Computed values

Calculations on HfTiTa2Cr2 [C2/m] with r2SCAN+rVV10 yield a density of states N(E) averaged over approximately EF ± 0.4 eV of 0.947 states/eV per atom.

With DFT (PBEsol), we obtain for Ga3AlBAs5 [Cm] a lowest zone-centre optic mode frequency (negative when imaginary) of 67.18 cm⁻¹.

With DFT (PBEsol), we obtain for the point defect Si_In (site 4 of 5) in In5GaTe4Se2 [P3m1] (sublattice concentration 1/15) a substitutional energy of 0.96 eV.

With HSE06 hybrid DFT, we obtain for the neutral point defect H_i in La2Pd4GaAl3 [C222] (30-atom host supercell) a density of states N(E) averaged over approximately EF ± 0.4 eV of 0.493 states/eV per atom.

With r2SCAN meta-GGA, we obtain for CsMgKTe2 [C2/m] a mean bond length at the K site for 3-fold coordination of 3.372 angstrom.

Calculations on a freestanding sheet of ordered Hf0.5Ti0.5S2 [C2/m] (4-layer) with r2SCAN+rVV10 yield a cleavage energy Ecl of 0.34 J/m2.

Calculations on the point defect Si_C in rhombohedral nickel carbide (sublattice concentration 1/8) with r2SCAN meta-GGA yield a lattice parameter a of 4.602 angstrom, a c of 12.99 angstrom, an average nearest-neighbor distance at the 6-coordinate dopant site of 2.135 angstrom and a volume change per atom of 3.583 %.

Calculations on a neutral Cu vacancy (6-fold site) in Y3Cu7Zn2 [C2/m] (36-atom cell, from the pure elements) with MACE-MPA-0 (machine-learned potential) yield an E_f of 1.47 eV.

With r2SCAN meta-GGA, we obtain for the point defect Hf_Zr (next to 6 N) in Zr3Ti3C2N4 [Pmm2] (with 16.7% hafnium) a lattice parameter a of 3.151 angstrom, a lattice parameter b of 4.467 angstrom, a c of 9.461 angstrom, an average nearest-neighbor distance at the 6-coordinate dopant site of 2.208 angstrom and a volume change per atom of -0.462 %.

Calculations on HgCu2SbS4 [Fmm2] with r2SCAN meta-GGA yield a density of states N(E) averaged over approximately EF ± 0.4 eV of 0.309 states/eV per atom.

Calculations on the neutral point defect H_i in W2TiMoS8 [P3m1] (48-atom host supercell) with HSE06+D3(BJ) yield a density of states N(E) averaged over approximately EF ± 0.4 eV of 0.098 states/eV per atom.

With HSE06 hybrid DFT, we obtain for the (110) aluminium niobate surface [I4_1md] (t_film = 9.1 Å) an IP of 8.86 eV.

With DFT (PBEsol), we obtain for Nb4Mn6SiGe [P-3m1] an atomic volume of 13.1 Å³/atom.

With HSE06 hybrid DFT, we obtain for the (11-20) CdZn3S2Te2 surface [P3m1] (t_film = 8.3 Å) an E_surf of 0.23 J/m2.

Calculations on the (110) surface of HfZr4Ag [P4/mmm] (4.4 Å film) with r2SCAN+rVV10 yield a work function φ of 3.96 eV.

Calculations on a neutral N vacancy (7-fold site) in Zr2TiNbN4 [P-6m2] (72-atom cell) with r2SCAN meta-GGA yield a density of states N(E) averaged over approximately EF ± 0.4 eV of 0.347 states/eV per atom.

Calculations on Sn3S4Se2 [R3] with HISS yield a theoretical Eg (direct) of 2.481 eV.

With PET-OMAD-S (machine-learned potential), we obtain for TaWMo3 [Cm] a bulk elastic modulus of 251 GPa.

Calculations on the point defect Pb_Cu in hexagonal delafossite ScCuO2 (sublattice concentration 1/8) with HSE06 hybrid DFT yield a theoretical largest energy gap near the Fermi level of 1.729 eV and a theoretical occupied-unoccupied gap of 0.000 eV. In the lab, undoped ScCuO2 (phase not stated) shows an optical gap of 3.3 eV.

With r2SCAN+rVV10, we obtain for C40 NbSi2 [P6222] (remark: doubtful: it includes the strain energy of another functional's geometry) a formation enthalpy of -0.55 eV atom⁻¹. In experiments on it, the formation enthalpy is -161.1 kJ/mol (powder, 298 K, direct synthesis calorimetry).

Calculations on Pd3NiSi3Ge [Pm] with optB88-vdW yield a density of states N(E) averaged over approximately EF ± 0.4 eV of 0.294 states/eV per atom.

Calculations on Fe substituting for Sn in Ti2Sn [P63/mmc] (1 in 12) with r2SCAN+rVV10 yield a substitutional energy of 1.52 eV.

Calculations on the (11-20) Co3PtNi2 surface [P3m1] (t_film = 5.1 Å) with HSEsol (remark: doubtful: the run may have ended in a false, metastable or unconverged electronic or spin state) yield a density of states N(E) averaged over approximately EF ± 0.2 eV of 0.221 states/eV per atom and a degree of spin polarisation around EF of 20.04 %.

Calculations on the point defect As_N (4-fold site) in Ca2VN3 [Cmc2_1] (sublattice concentration 1/18) with HSE06 hybrid DFT yield a theoretical largest energy gap near the Fermi level of 2.829 eV and a theoretical occupied-unoccupied gap of 2.829 eV.